LDA run on C6N4 (tetracyanoethylene) (Pm-3m) finished: energy relative to the P21/c phase = -779.6 meV atom⁻¹
r2SCAN+rVV10 run on AlTi2N MAX phase finished: heat of formation = -1.3 eV per atom
r2SCAN run on Ag2Ge4O9 (Pca2_1) finished: m_e* = 0.31 m_0
r2SCAN run on Al2Ga3InN6 (C222), ε_biax = -3% in the (001) plane finished: static dielectric constant κ = 9
HSE06+D3(BJ) run on C18H10Br2N2O4 (P2_1/c), at a pressure of 0.5 GPa finished: computed E_g^dir = 2.367 eV
r2SCAN+rVV10 run on B2 GaCo, ε_biax = -0.75% in the (111) plane finished: volume per atom = 11 Å³ per atom; vs measured: unstrained GaCo (Pm-3m): volume 11.98 Å³/atom (diffraction)
MACE-MPA-0 (machine-learned potential) run on Pt3Mo (R-3m) finished: c44 = 65.01 GPa, ν (Hill average) = 0.361, v_L (polycrystal) = 4.475 km s⁻¹, speed of sound (shear waves, polycrystal) = 2.085 km s⁻¹, θ_D from elastic constants = 279.9 K
r2SCAN run on Mo2Co3Al (P63/mmc) finished: crystallographic density D_x = 8.951 g cm⁻³, mean distance to the closest neighbouring atom = 2.403 Å, a = 4.779 Å, lattice constant c = 7.423 Å, shortest Mo–X distance (X any atom) = 2.615 Å
WC run on WMo2V8Hf (P3m1), at a pressure of 10 GPa finished: DOS near E_F (about ±0.4 eV) = 0.772 states/eV per atom
HISS run on Cu3Ag5 (P2/m), ε_biax = +1.6% in the (001) plane finished: DOS near E_F (about ±0.2 eV) = 0.240 states/eV per atom
PBEsol run on ZrNa2SeO6 (R-3), cell parameters taken from Na2ZrTeO6 finished: c11 = 211.1 GPa, c12 = 39.41 GPa, c13 = 56.40 GPa, c33 = 196.8 GPa
r2SCAN run on VRb2Br5 (I4mm), under uniaxial strain of -2.4% in the [001] direction finished: a = 7.931 Å, lattice constant c = 9.247 Å, crystallographic density D_x = 3.548 g cm⁻³, mean distance to the closest neighbouring atom = 2.753 Å, shortest V nearest-neighbour distance = 2.342 Å, d_max from V to its first coordination shell = 2.520 Å
PET-OMAD-S (machine-learned potential) run on Mg3Y4Sn (R-3m), -2.4% uniaxial strain along [11-20] finished: strain energy = 2.150 meV atom⁻¹, stress along the uniaxial loading direction (positive for tension) = -1.067 GPa
rVV10 run on fcc argon, ε_biax = +0.8% in the (111) plane (remark: doubtful) finished: directionally averaged hole effective mass (harmonic mean) = 2.404 m_0
PBEsol+SOC run on tetragonal palladium(II) fluoride (remark: doubtful: a missing or small moment may come from starting with too little spin, or none) finished: DOS near E_F (about ±0.2 eV) = 0.821 states/eV per atom
mBJ run on Ti2SrPbO6 (P4/mmm) (remark: doubtful) finished: directionally averaged hole effective mass (harmonic mean) = 0.989 m_0